Simulation summary

In the lab, unstrained CdTe (F-43m) shows an electron mobility of 1050 cm²/(V s) (300 K, low field). In the lab, unstrained CdTe (zinc blende, F-43m) shows a hole mobility of 100 cm²/(V s) (approximate). Calculations on cadmium(II) telluride ([111] axis strained uniaxially by +1%) with PBEsol on HSE06 bands+SOC yield an electron mobility at 300 K (mean over directions) of 1199 cm²/(V s), an electron mobility at 300 K (along the stress) of 1202 cm²/(V s), an electron mobility at 300 K (across the stress, on average) of 1197 cm²/(V s), a hole mobility at 300 K (mean over directions) of 99.12 cm²/(V s), a hole mobility at 300 K (along the stress) of 66.63 cm²/(V s) and a hole mobility at 300 K (across the stress, on average) of 115.4 cm²/(V s).
With DFT-PBEsol, we obtain for CuTa4 (Fmmm, no. 69) a calculated band gap of 0.00 eV.
Calculations on Li2B2ZrO6 (R-3m) with DFT (r2SCAN) yield a hole mass (harmonic mean over directions) of 1.668 m_e.
With DFT (LDA), we obtain for Mg2SSe (R-3m, no. 166) ((0001) plane strained biaxially by -3%) an energy relative to the unstrained cell of 16.93 meV/atom and a mean in-plane stress, positive in tension of -5.141 GPa.
With DFT (r2SCAN), we obtain for ScZnZr2 (I-4m2, no. 119) (remark: without LO-TO splitting) a highest zone-center phonon of 232 cm⁻¹.
Calculations on LiNaO4SiSr (I-4, no. 82) ((001) plane strained biaxially by -3%) with DFT (r2SCAN) yield a strain normal to the (001) plane of 4.646 %.
With DFT (r2SCAN), we obtain for BGaInSb3 (Cm, no. 8) a density of states within about 0.2 eV of the Fermi level of 0.024 states/eV per atom.
Calculations on InNi2Sb (P-6m2, no. 187) with DFT-PBEsol yield a lowest optical phonon at the zone centre (negative if imaginary) of 136.3 cm⁻¹, a resistivity from phonons at 300 K (in the basal plane) of 5.550 μΩ cm, a resistivity from phonons at 300 K (along c) of 18.36 μΩ cm, an electron-phonon coupling constant λ of 0.259 and an electrons' mean free path at 300 K of 13.16 nm.
With r2SCAN+D3(BJ)-ATM, we obtain for Sr3Sc2O5Te (P4/mmm) a formation energy of -3.27 eV per atom.
As measured, Ga6LaPd (P4/mmm) has a = 4.376, c = 7.923 Å (single crystal, single-crystal X-ray diffraction). Calculations on Ga6LaPd (P4/mmm, no. 123) with DFT (r2SCAN) (remark: doubtful: two programs disagree under PBEsol) yield a lattice constant c of 7.873 Å.
Experiment gives unstrained SiS2 (I-42d) a volume of 21.34 Å³/atom (diffraction). Calculations on CdI2-type silicon(IV) sulfide ([11-20] axis strained uniaxially by -0.5%) with PET-OMat-S+D3(BJ) (machine-learned potential) yield a volume of 17.9 Å³ per atom.
Calculations on CdInSrZn2 (Imm2, no. 44) with DFT (LDA) yield a density of states within about 0.2 eV of the Fermi level of 0.474 states/eV per atom.